{"formula": "CdZnW2O8", "sg": "P2, monoclinic", "xc": "CHGNet 0.3.0 (machine-learned potential)", "VRH shear modulus G [GPa]": 26.13, "modulus of elasticity (Hill average) [GPa]": 72.65, "polycrystalline Poisson's ratio ν (Hill average)": 0.390, "longitudinal sound speed in the polycrystalline material [km s⁻¹]": 4.399, "v_t (polycrystal) [km s⁻¹]": 1.868, "Θ_D (elastic) [K]": 271.3}
{"formula": "MgPb4S3Se2", "sg": "Cm, monoclinic", "xc": "PET-OMAD-S (machine-learned potential)", "VRH shear modulus G [GPa]": 26.30, "modulus of elasticity (Hill average) [GPa]": 66.81, "polycrystalline Poisson's ratio ν (Hill average)": 0.270, "longitudinal sound speed in the polycrystalline material [km s⁻¹]": 3.383, "v_t (polycrystal) [km s⁻¹]": 1.898, "Θ_D (elastic) [K]": 214.5}
{"formula": "BaTiO3", "sg": "Pm-3m", "case": "on the lattice of BaTaO3", "xc": "DFT-PBEsol", "VRH shear modulus G [GPa]": 92.31, "modulus of elasticity (Hill average) [GPa]": 222.6, "elastic tensor component C11 [GPa]": 222.2, "elastic tensor component C12 [GPa]": 77.89, "elastic tensor component C44 [GPa]": 108.8, "measured": "unstrained BaTiO3 (P4mm): shear modulus = 38 GPa (ceramic, 298 K, about 99% dense, ultrasonic); unstrained BaTiO3 (cubic, Pm-3m): Young's modulus = 120 GPa (ceramic, above Tc), C11 = 214 GPa, C12 = 140 GPa, C44 = 119 GPa"}
{"formula": "Sn2Si3CGe4", "sg": "R3m", "xc": "PET-MAD-S 1.6 (machine-learned potential)", "VRH shear modulus G [GPa]": 31.28, "modulus of elasticity (Hill average) [GPa]": 81.81, "elastic tensor component C11 [GPa]": 102.5, "elastic tensor component C12 [GPa]": 56.38, "elastic tensor component C13 [GPa]": 40.51, "elastic tensor component C33 [GPa]": 164.4}
{"formula": "ordered HgSe0.5Te0.5", "sg": "R3m, rhombohedral", "xc": "DFT-PBE", "remark": "doubtful", "VRH shear modulus G [GPa]": 12.32, "modulus of elasticity (Hill average) [GPa]": 33.32, "elastic tensor component C11 [GPa]": 57.58, "elastic tensor component C12 [GPa]": 29.16, "elastic tensor component C13 [GPa]": 24.96, "elastic tensor component C33 [GPa]": 64.36}
{"formula": "Mn2HgSi", "sg": "P4/mmm, tetragonal", "xc": "PET-OMat-S (machine-learned potential)", "VRH shear modulus G [GPa]": 39.61, "modulus of elasticity (Hill average) [GPa]": 106.2, "polycrystalline Poisson's ratio ν (Hill average)": 0.340, "longitudinal sound speed in the polycrystalline material [km s⁻¹]": 4.067, "v_t (polycrystal) [km s⁻¹]": 2.002, "Θ_D (elastic) [K]": 276.2}
{"formula": "ordered Cd0.5Hg0.5S", "sg": "P-4m2, tetragonal", "xc": "PET-OMat-S (machine-learned potential)", "VRH shear modulus G [GPa]": 17.11, "modulus of elasticity (Hill average) [GPa]": 46.16, "elastic tensor component C11 [GPa]": 79.92, "elastic tensor component C12 [GPa]": 28.48, "elastic tensor component C13 [GPa]": 44.59, "elastic tensor component C33 [GPa]": 63.36}
{"formula": "Fe3Co2Pd", "sg": "P-3m1, trigonal", "xc": "SevenNet-0 (machine-learned potential)", "VRH shear modulus G [GPa]": 52.12, "modulus of elasticity (Hill average) [GPa]": 139.5, "elastic tensor component C11 [GPa]": 227.8, "elastic tensor component C12 [GPa]": 108.4, "elastic tensor component C13 [GPa]": 76.60, "elastic tensor component C33 [GPa]": 319.9}
{"formula": "Ta2HfW2C5", "sg": "C2/m, monoclinic", "xc": "PET-OMAD-S (machine-learned potential)", "VRH shear modulus G [GPa]": 154.7, "modulus of elasticity (Hill average) [GPa]": 396.3, "polycrystalline Poisson's ratio ν (Hill average)": 0.281, "longitudinal sound speed in the polycrystalline material [km s⁻¹]": 5.860, "v_t (polycrystal) [km s⁻¹]": 3.235, "Θ_D (elastic) [K]": 484.4}
{"formula": "TiCoGe2", "sg": "Pmn2_1, orthorhombic", "xc": "PET-OMat-S (machine-learned potential)", "VRH shear modulus G [GPa]": 42.26, "modulus of elasticity (Hill average) [GPa]": 114.7, "polycrystalline Poisson's ratio ν (Hill average)": 0.356, "longitudinal sound speed in the polycrystalline material [km s⁻¹]": 5.118, "v_t (polycrystal) [km s⁻¹]": 2.417, "Θ_D (elastic) [K]": 332.3}
{"formula": "CsCl-type ScCd", "xc": "SevenNet-l3i5 (machine-learned potential)", "VRH shear modulus G [GPa]": 17.61, "modulus of elasticity (Hill average) [GPa]": 48.17, "elastic tensor component C11 [GPa]": 72.04, "elastic tensor component C12 [GPa]": 55.08, "elastic tensor component C44 [GPa]": 28.59, "polycrystalline Poisson's ratio ν (Hill average)": 0.368}
{"formula": "ordered CuS0.6Se0.4", "sg": "R3m, rhombohedral", "xc": "MACE-MPA-0 (machine-learned potential)", "VRH shear modulus G [GPa]": 19.02, "modulus of elasticity (Hill average) [GPa]": 52.35, "elastic tensor component C11 [GPa]": 94.47, "elastic tensor component C12 [GPa]": 61.09, "elastic tensor component C13 [GPa]": 50.95, "elastic tensor component C33 [GPa]": 119.6}
{"formula": "SiGe", "sg": "Pmm2", "xc": "GFN1-xTB (tight binding)", "VRH shear modulus G [GPa]": 39.18, "modulus of elasticity (Hill average) [GPa]": 100.4}
{"formula": "GaAl6As7", "sg": "I-4m2, tetragonal", "xc": "PET-OMat-S+D3(BJ) (machine-learned potential)", "VRH shear modulus G [GPa]": 39.74, "modulus of elasticity (Hill average) [GPa]": 100.7, "elastic tensor component C11 [GPa]": 133.5, "elastic tensor component C12 [GPa]": 29.01, "elastic tensor component C13 [GPa]": 54.34, "elastic tensor component C33 [GPa]": 107.4}
{"formula": "cubic Cd2SnO4", "xc": "MACE-MPA-0 (machine-learned potential)", "VRH shear modulus G [GPa]": 33.86, "modulus of elasticity (Hill average) [GPa]": 92.38, "total-energy difference E − E_Pbam [meV/atom]": 105.1, "polycrystalline Poisson's ratio ν (Hill average)": 0.364, "longitudinal sound speed in the polycrystalline material [km s⁻¹]": 4.859, "v_t (polycrystal) [km s⁻¹]": 2.246}
{"formula": "MnCoPd3Fe3", "sg": "Pmm2, orthorhombic", "xc": "SevenNet-l3i5 (machine-learned potential)", "VRH shear modulus G [GPa]": 55.02, "modulus of elasticity (Hill average) [GPa]": 148.6, "polycrystalline Poisson's ratio ν (Hill average)": 0.351, "longitudinal sound speed in the polycrystalline material [km s⁻¹]": 5.095, "v_t (polycrystal) [km s⁻¹]": 2.444, "Θ_D (elastic) [K]": 343.3}
{"formula": "HgZn5SeTe5", "sg": "P3m1, trigonal", "xc": "DFT-PBEsol", "VRH shear modulus G [GPa]": 18.16, "modulus of elasticity (Hill average) [GPa]": 48.54, "elastic tensor component C11 [GPa]": 76.48, "elastic tensor component C12 [GPa]": 38.15, "elastic tensor component C13 [GPa]": 29.60, "elastic tensor component C33 [GPa]": 97.57}
{"formula": "HfSnSi2O8", "sg": "I-4m2, tetragonal", "xc": "MACE-MPA-0 (machine-learned potential)", "VRH shear modulus G [GPa]": 90.91, "modulus of elasticity (Hill average) [GPa]": 237.6, "elastic tensor component C11 [GPa]": 361.4, "elastic tensor component C12 [GPa]": 69.30, "elastic tensor component C13 [GPa]": 143.4, "elastic tensor component C33 [GPa]": 444.6}
{"formula": "Li2TaSbO6", "sg": "P4/m, tetragonal", "xc": "DFT-PBE", "VRH shear modulus G [GPa]": 98.75, "modulus of elasticity (Hill average) [GPa]": 243.4, "elastic tensor component C11 [GPa]": 245.0, "elastic tensor component C12 [GPa]": 120.5, "elastic tensor component C13 [GPa]": 51.39}
{"formula": "Hg5Zn3S4Se4", "sg": "Cm, monoclinic", "xc": "PET-MAD-S 1.6 (machine-learned potential)", "VRH shear modulus G [GPa]": 17.36, "modulus of elasticity (Hill average) [GPa]": 47.10, "polycrystalline Poisson's ratio ν (Hill average)": 0.357, "longitudinal sound speed in the polycrystalline material [km s⁻¹]": 3.392, "v_t (polycrystal) [km s⁻¹]": 1.602, "Θ_D (elastic) [K]": 183.0}
{"formula": "rock-salt SnSe", "sg": "Fm-3m", "xc": "DFT-r2SCAN", "VRH shear modulus G [GPa]": 32.61, "modulus of elasticity (Hill average) [GPa]": 81.57, "elastic tensor component C11 [GPa]": 139.3, "elastic tensor component C12 [GPa]": 12.11, "elastic tensor component C44 [GPa]": 20.14, "polycrystalline Poisson's ratio ν (Hill average)": 0.251, "measured": "SnSe (Pnma): shear modulus = 9.7 GPa (ultrasonic pulse echo); SnSe (α, Pnma): Young's modulus = 39 GPa, Poisson's ratio = 0.22"}
{"formula": "K3Mo2O7I", "sg": "P6_3/mmc, hexagonal", "xc": "PET-OMat-S (machine-learned potential)", "VRH shear modulus G [GPa]": 7.28, "modulus of elasticity (Hill average) [GPa]": 19.69, "elastic tensor component C11 [GPa]": 28.34, "elastic tensor component C12 [GPa]": 15.01, "elastic tensor component C13 [GPa]": 13.02, "elastic tensor component C33 [GPa]": 74.35}
{"formula": "β-Ti", "xc": "MEAM (force field)", "remark": "doubtful: the cell is unstable against strain in DFT", "VRH shear modulus G [GPa]": 38.12, "modulus of elasticity (Hill average) [GPa]": 102.9, "polycrystalline Poisson's ratio ν (Hill average)": 0.350, "measured": "shear modulus = 15.3 GPa (β (bcc), 1273 K, average computed from measured single-crystal constants); Ti (hcp, P63/mmc): Young's modulus = 120 GPa; Ti (α (hcp), P63/mmc): Poisson's ratio = 0.33 (293 K)"}
{"formula": "ZnTe", "sg": "R3m, rhombohedral", "xc": "bond-order (force field)", "VRH shear modulus G [GPa]": 20.99, "modulus of elasticity (Hill average) [GPa]": 56.23, "total energy per atom referenced to the wurtzite (B4) structure [meV/atom]": -0.26, "polycrystalline Poisson's ratio ν (Hill average)": 0.339, "longitudinal sound speed in the polycrystalline material [km s⁻¹]": 3.841, "v_t (polycrystal) [km s⁻¹]": 1.894, "measured": "ZnTe (F-43m): shear modulus = 23.4 GPa, Young's modulus = 61.3 GPa (bulk sample, nanoindentation), Poisson's ratio = 0.31, longitudinal speed of sound = 3.8 km/s (298 K)"}
{"formula": "Pb2TiMnO6", "sg": "Fm-3m, cubic", "xc": "SevenNet-l3i5 (machine-learned potential)", "remark": "not the ground state", "VRH shear modulus G [GPa]": 73.58, "modulus of elasticity (Hill average) [GPa]": 189.5, "elastic tensor component C11 [GPa]": 234.1, "elastic tensor component C12 [GPa]": 106.4, "elastic tensor component C44 [GPa]": 80.90, "polycrystalline Poisson's ratio ν (Hill average)": 0.288}
{"formula": "ordered HgSe0.5S0.5", "sg": "P-4m2, tetragonal", "xc": "rev-vdW-DF2", "VRH shear modulus G [GPa]": 11.14, "modulus of elasticity (Hill average) [GPa]": 31.06, "elastic tensor component C11 [GPa]": 69.91, "elastic tensor component C12 [GPa]": 31.28, "elastic tensor component C13 [GPa]": 44.38, "elastic tensor component C33 [GPa]": 56.90}
{"formula": "N-phase NaNbO3", "xc": "DFT-r2SCAN", "VRH shear modulus G [GPa]": 52.32, "modulus of elasticity (Hill average) [GPa]": 136.9, "total-energy difference E − E_R-3 [meV/atom]": -1.45, "polycrystalline Poisson's ratio ν (Hill average)": 0.308, "longitudinal sound speed in the polycrystalline material [km s⁻¹]": 6.440}
{"formula": "Zr4TiC2N3", "sg": "I4/mmm, tetragonal", "xc": "SevenNet-0 (machine-learned potential)", "VRH shear modulus G [GPa]": 122.6, "modulus of elasticity (Hill average) [GPa]": 311.9, "elastic tensor component C11 [GPa]": 384.3, "elastic tensor component C12 [GPa]": 186.7, "elastic tensor component C13 [GPa]": 108.4, "elastic tensor component C33 [GPa]": 477.8}
{"formula": "LaAg3Si2", "sg": "P6/mmm, hexagonal", "xc": "MACE-MPA-0 (machine-learned potential)", "VRH shear modulus G [GPa]": 17.82, "modulus of elasticity (Hill average) [GPa]": 49.90, "elastic tensor component C11 [GPa]": 95.99, "elastic tensor component C12 [GPa]": 82.74, "elastic tensor component C13 [GPa]": 64.04, "elastic tensor component C33 [GPa]": 139.6}
{"formula": "ordered W0.25Mo0.75S2", "sg": "P-6m2, hexagonal", "xc": "PET-OMat-S+D3(BJ) (machine-learned potential)", "VRH shear modulus G [GPa]": 36.84, "modulus of elasticity (Hill average) [GPa]": 91.41, "elastic tensor component C11 [GPa]": 217.7, "elastic tensor component C12 [GPa]": 53.46, "elastic tensor component C13 [GPa]": 11.00, "elastic tensor component C33 [GPa]": 59.10}
{"formula": "HfTaNb2N4", "sg": "P-6m2, hexagonal", "case": "P-6m2 chemical order, 20% hetero-pairs", "xc": "PET-OMat-S (machine-learned potential)", "VRH shear modulus G [GPa]": 162.3, "modulus of elasticity (Hill average) [GPa]": 415.6, "elastic tensor component C11 [GPa]": 536.7, "elastic tensor component C12 [GPa]": 207.0, "elastic tensor component C13 [GPa]": 195.0, "elastic tensor component C33 [GPa]": 569.3}
{"formula": "KH", "sg": "Fm-3m", "xc": "DFT-PBEsol", "VRH shear modulus G [GPa]": 11.16, "modulus of elasticity (Hill average) [GPa]": 26.78, "elastic tensor component C11 [GPa]": 32.20, "elastic tensor component C12 [GPa]": 6.17, "elastic tensor component C44 [GPa]": 10.08}